Simulation summary

tetragonal Ga2 S2 Te1 [I41md, #109], Hf atom occupying a Ga lattice site, 1 in 16 by HSE06 => lattice constant a 7.198 angstrom, cell parameter along the c axis 10.38 angstrom, average distance from the dopant site to its 4 nearest neighbors 2.535 angstrom, relative change in volume per atom 1.972 %
Hf2ZrNbS8 [Pm] by r2SCAN+D3(BJ) => lattice constant a 5.855 angstrom, unit-cell parameter b 3.565 angstrom, cell parameter along the c axis 12.40 angstrom, calculated density 5.115 g/cm³, nearest-neighbor distance averaged over all atoms 2.512 angstrom, cell angle beta (conventional cell) 90.09 °
monoclinic BaIrO3 (barium iridate) [C2/c, #15], Gd atom occupying a Ba lattice site (10-fold site), 1 in 6 by PBEsol => lattice constant a 5.681 angstrom, unit-cell parameter b 9.781 angstrom, cell parameter along the c axis 14.26 angstrom, average distance from the dopant site to its 10 nearest neighbors 2.662 angstrom, relative change in volume per atom -1.390 %
triclinic As1 Bi1 Mn1 O5 [P-1, #2], Ni atom occupying a Mn lattice site, 1 in 4 by r2SCAN => lattice constant a 5.329 angstrom, unit-cell parameter b 6.860 angstrom, cell parameter along the c axis 6.900 angstrom, average distance from the dopant site to its 6 nearest neighbors 2.090 angstrom, relative change in volume per atom -1.571 %
tetragonal Ag1 Cu1 Zn2 [I-4m2, #119] by r2SCAN => lattice constant a 3.724 angstrom, cell parameter along the c axis 8.112 angstrom
orthorhombic Cd2SnO4 (cadmium orthostannate) [Pbam, #55], Pb atom occupying a Cd lattice site, 1 in 8 by r2SCAN => lattice constant a 5.644 angstrom, unit-cell parameter b 10.03 angstrom, cell parameter along the c axis 3.219 angstrom, average distance from the dopant site to its 6 nearest neighbors 2.477 angstrom, relative change in volume per atom 2.582 %
orthorhombic Cd1 Hg1 S3 Zn1 [Pmm2, #25], In atom occupying a Zn lattice site (site 2 of 2), 1 in 4 by r2SCAN => lattice constant a 4.061 angstrom, unit-cell parameter b 12.32 angstrom, cell parameter along the c axis 5.832 angstrom, average distance from the dopant site to its 4 nearest neighbors 2.504 angstrom, relative change in volume per atom 3.656 %
monoclinic ZrSe3 (zirconium triselenide) [P21/m, #11] by r2SCAN+rVV10 => lattice constant a 5.439 angstrom, unit-cell parameter b 3.763 angstrom, cell parameter along the c axis 9.497 angstrom; vs experimental value: a = 5.411, b = 3.749, c = 9.44 Å (on the paper's own axes)
trigonal ordered Ga0.75Al0.25Se [P3m1, #156], In atom occupying an Al lattice site (site 2 of 2), 12.5% In by HSE06+D3 => lattice constant a 3.762 angstrom, cell parameter along the c axis 32.98 angstrom, average distance from the dopant site to its 4 nearest neighbors 2.613 angstrom, relative change in volume per atom 0.532 %
Sr2Au4InSi3 [P-4m2], Pt substituting for Au (site 1 of 3), 12.5% Pt by r2SCAN => lattice constant a 4.404 angstrom, cell parameter along the c axis 10.76 angstrom, average distance from the dopant site to its 4 nearest neighbors 2.461 angstrom, relative change in volume per atom -0.804 %
orthorhombic Hf2 O8 Ti1 V1 [Pmmm, #47] by r2SCAN => lattice constant a 3.111 angstrom, unit-cell parameter b 6.567 angstrom, cell parameter along the c axis 6.651 angstrom
In3Ga5Se6S2 [P3m1] by r2SCAN+D3(BJ) => lattice constant a 3.805 angstrom, cell parameter along the c axis 32.60 angstrom